{"formula": "WVGe4", "sg": "Pmc2_1", "xc": "PET-OMat-S (machine-learned potential)", "compression modulus [GPa]": 144}
{"formula": "AgSe3", "sg": "P4/mmm", "xc": "PET-OMAD-S (machine-learned potential)", "compression modulus [GPa]": 45}
{"formula": "scheelite-type HfGeO4", "xc": "r²SCAN", "compression modulus [GPa]": 238, "experiment": "bulk modulus 242 GPa (high-pressure angle-dispersive powder X-ray diffraction)"}
{"formula": "ZrSiS", "sg": "P4/nmm", "xc": "PBE+D3(BJ)", "compression modulus [GPa]": 140, "experiment": "bulk modulus 141 GPa (tetragonal PbFCl-type, high-pressure synchrotron XRD)"}
{"formula": "CoGe", "sg": "P6_3/mmc", "xc": "GGA-PBEsol", "compression modulus [GPa]": 178}
{"formula": "fcc Al", "xc": "PET-OMAD-S (machine-learned potential)", "compression modulus [GPa]": 82, "experiment": "bulk modulus 72 GPa (298 K)"}
{"formula": "Ga2PN", "sg": "P-4m2", "xc": "GGA-PBE", "compression modulus [GPa]": 106}
{"formula": "CdCoO2", "sg": "P-4m2", "xc": "GGA-PBE", "remark": "not the ground state", "compression modulus [GPa]": 114}
{"formula": "Co7Ru", "sg": "P4/mmm", "xc": "SevenNet-l3i5 (machine-learned potential)", "compression modulus [GPa]": 160}
{"formula": "AlB2", "sg": "P6/mmm", "xc": "r²SCAN", "compression modulus [GPa]": 193, "experiment": "bulk modulus 170 GPa"}
{"formula": "Cd2RuLi", "sg": "Fm-3m", "case": "at the lattice parameters of LiRuIn2", "xc": "GGA-PBE", "compression modulus [GPa]": 82}
{"formula": "LaSm", "sg": "R-3m", "xc": "MACE-MPA-0 (machine-learned potential)", "compression modulus [GPa]": 29}
{"formula": "ordered Sn0.5Ge0.25Si0.25O2", "sg": "Cmm2", "xc": "SevenNet-0 (machine-learned potential)", "compression modulus [GPa]": 193}
{"formula": "B1 InN", "xc": "GGA-PBE", "compression modulus [GPa]": 159, "experiment": "bulk modulus 170 GPa"}
{"formula": "Pb4Sn3Te7", "sg": "C2/m", "xc": "MACE-MPA-0 (machine-learned potential)", "compression modulus [GPa]": 37}
{"formula": "BN", "sg": "P6_3/mmc", "xc": "GFN1-xTB (tight binding)", "compression modulus [GPa]": 126, "experiment": "bulk modulus 27.4 GPa (hexagonal layered, AA' stacking, 300 K, high-pressure powder XRD in diamond anvil cell)"}